Computed values

When HgBi2S4 (C2/m) is measured, the volume is 25.32 Å³/atom (diffraction). the RPA on the volume (on PBEsol's orbitals) gives grumiplucite (HgBi₂S₄) a V_RPA of 25.29 Å3/atom. the RPA on the volume (on PBEsol's orbitals) predicts that Ti₂ScNaO₆ (P2₁/m) has a V_RPA of 10.42 Å3/atom.